Task: estimate the DFT (r2SCAN) result for Rb2NaAsBr2Cl4 (space group I4/mmm).
Answer: lowest ω_opt(Γ) (< 0 if imaginary) -47.42 cm^-1, relative permittivity ε_r (electronic contribution, averaged over directions) 3.216, polarization-averaged long-wavelength refractive index 1.793 and optical anisotropy Δn (n_e − n_o) 0.087

Q: What does hybrid DFT (HSE06) give for Sr4HfPbO8 (space group P2/m) (+2.25% shear strain between [001] and [010])?
A: The calculated direct gap E_g,dir is 3.526 eV, the strain energy is 1.574 meV atom⁻¹ and the shear stress is 1.478 GPa.

Task: estimate the PET-OMAD-S (machine-learned potential) result for Ag4LaY (space group F-43m) (remark: without LO-TO splitting).
Answer: highest-frequency Γ mode without LO–TO splitting 189 cm^-1

Q: What does DFT (PBEsol) give for TlGa3Al2N6 (space group P3m1) (remark: doubtful: the gap is so narrow that the bands may be crossed or inverted)?
A: The calculated direct gap E_g,dir is 0.065 eV.

Q: What does DFT (PBEsol) give for KHfO3 (space group C2/m) (remark: doubtful)?
A: The harmonic mean of the directional hole effective masses is 3.033 m0.

Task: estimate the hybrid DFT (HSE06) result for Cs2Na2HfSe3S (space group P1).
Answer: calculated bandgap energy 3.5 eV

Q: What does hybrid DFT (HSE06) give for Ca2MgNi2 (space group Immm)?
A: The lowest ω_opt(Γ) (< 0 if imaginary) is 125.7 cm^-1.

Task: estimate the DFT (r2SCAN) result for CoGa2 (space group P4/mmm).
Answer: (ρλ)_c 16.20 10⁻¹⁶ Ω m²

Q: What does r2SCAN+rVV10 give for Ge2MnTe4 (space group C2/m)?
A: The magnetic moment per atom is 0.5 Bohr magnetons per atom.

Task: estimate the DFT (r2SCAN) result for Al3B4N7 (space group R3m) (at 10 GPa).
Answer: lowest ω_opt(Γ) (< 0 if imaginary) 115.2 cm^-1, orientation-averaged phonon thermal conductivity at room temperature 71.89 W/(m K), phonon thermal conductivity κ_ph in the plane normal to c at room temperature 77.59 W/(m K), lattice thermal conductivity κ_L along c at room temperature 60.48 W/(m K) and isotopically pure lattice thermal conductivity κ_pure at room temperature, averaged over x, y and z 74.31 W/(m K)

Task: estimate the AFQMC result for AlClBr2 (space group P1).
Answer: atomization energy per atom 3.443 eV per atom

Q: What does DFT (r2SCAN) give for Ti3Mn2Pd (space group P4/mmm)?
A: The theoretical density is 7.209 g cm⁻³, the average nearest-neighbour interatomic distance is 2.564 Å, the lattice parameter a is 3.010 Å, the c is 9.149 Å and the average distance from the Ti site to its first coordination shell is 2.761 Å.

Q: What does hybrid DFT (HSE06) give for SrCuAsF (space group P4/nmm) (+1.12% shear strain between [100] and [001])?
A: The lowest ω_opt(Γ) (< 0 if imaginary) is 63.17 cm^-1.

Task: estimate the WC result for Ba2CaS3 (space group Immm) (remark: doubtful: it includes the strain energy of another functional's geometry).
Answer: formation energy from the elements -2.1 eV per atom

Q: What does SCAN+rVV10 give for TaNbVN3 (space group P3)?
A: The electronic density of states near the Fermi level (within about 0.4 eV) is 0.262 states/eV per atom.

Q: What does TM give for hexagonal BaBr2 (space group P-62m) (+1.5% uniaxial strain along [1-100])?
A: The average volume per atom is 33 Å3/atom.
Experimentally, unstrained BaBr2 (Pnma) has a volume of 33.90 Å³/atom (diffraction).

Task: estimate the rVV10 result for PbZnSSe (space group P63mc) (at 1 GPa).
Answer: lowest ω_opt(Γ) (< 0 if imaginary) 18.32 cm^-1

Task: estimate the DFT (r2SCAN) result for Rb2AuI (space group R-3m).
Answer: theoretical density 4.422 g cm⁻³, average nearest-neighbour interatomic distance 3.563 Å, lattice parameter a 5.081 Å, c 24.93 Å and mean distance between the iodine site and the 6 closest atoms 3.663 Å

Q: What does r2SCAN+D3(BJ) give for TiTe2 (space group P63mc) (+4.5% biaxial strain in the (0001) plane)?
A: The electronic density of states near the Fermi level (within about 0.2 eV) is 0.495 states/eV per atom, the strain energy is 26.76 meV atom⁻¹ and the mean in-plane stress (negative in compression) is 3.478 GPa.

Q: What does hybrid DFT (HSE06) give for BaPbSnO4 (space group Cmcm)?
A: The calculated direct gap E_g,dir is 4.067 eV.

Task: estimate the r2SCAN+SOC result for Ge3Si4 (space group R-3m) (remark: doubtful: it includes the strain energy of another functional's geometry).
Answer: formation energy from the elements 0.0 eV per atom

Task: estimate the DFT (PBEsol) result for SrCu2O3 (space group Cmmm) (remark: doubtful).
Answer: distance from copper to the closest atom in its first coordination shell 1.885 Å

Task: estimate the DFT (PBEsol) result for Pt2CuGa (space group I4/mmm).
Answer: electronic density of states near the Fermi level (within about 0.2 eV) 0.256 states/eV per atom, mean Fermi speed 9.580 10⁵ m/s, VRH shear modulus G 71.15 GPa, VRH Young's modulus 192.8 GPa, stiffness matrix element C11 294.3 GPa and stiffness matrix element C12 187.7 GPa

Q: What does AM05 give for RuO2 (space group P42/mnm) (+1.5% uniaxial strain along [100], other dimensions held)?
A: The electronic density of states near the Fermi level (within about 0.2 eV) is 0.605 states/eV per atom, the strain energy is 2.323 meV atom⁻¹ and the axial stress under uniaxial loading (tensile positive) is 4.693 GPa.

Q: What does DFT (PBEsol) give for Ga2AlP2Sb (space group I-4m2) (at 4.5 GPa)?
A: The average volume per atom is 22 Å3/atom.

Q: What does GAM give for Co2MnAl (space group P4/mmm) (remark: doubtful)?
A: The formation energy from the elements is -0.3 eV per atom.
Measurements on Co2MnAl (alloy, Pm-3m) find a formation enthalpy of -110.4 kJ/mol (298 K, high-temperature direct synthesis calorimetry).

Task: estimate the PET-OMAD-S (machine-learned potential) result for AlN (space group Fm-3m) (+1.6% uniaxial strain along [111]).
Answer: strain energy 4.121 meV atom⁻¹ and axial stress under uniaxial loading (tensile positive) 9.901 GPa

Q: What does DFT (PBEsol) give for SrMg2Zr2O7 (space group Imm2)?
A: The K_0 is 147 GPa.

Task: estimate the hybrid DFT (HSE06) result for Ca2PtAuP2 (space group P-6m2) (+4.5% biaxial strain in the (001) plane).
Answer: average volume per atom 22 Å3/atom

Q: What does r2SCAN+D4 give for Cd3Zn4Se7 (space group R3m) (+1% biaxial strain in the (0001) plane)?
A: The average volume per atom is 25 Å3/atom.

Task: estimate the AM05 result for Sn2Bi2Te5 (space group Cm).
Answer: average volume per atom 34 Å3/atom

Q: What does DFT (r2SCAN) give for MgSn3S2Se2 (space group R-3m)?
A: The theoretical density is 5.146 g cm⁻³, the average nearest-neighbour interatomic distance is 2.869 Å, the lattice parameter a is 4.074 Å, the c is 40.57 Å and the mean distance between the tin site and the 6 closest atoms is 2.960 Å.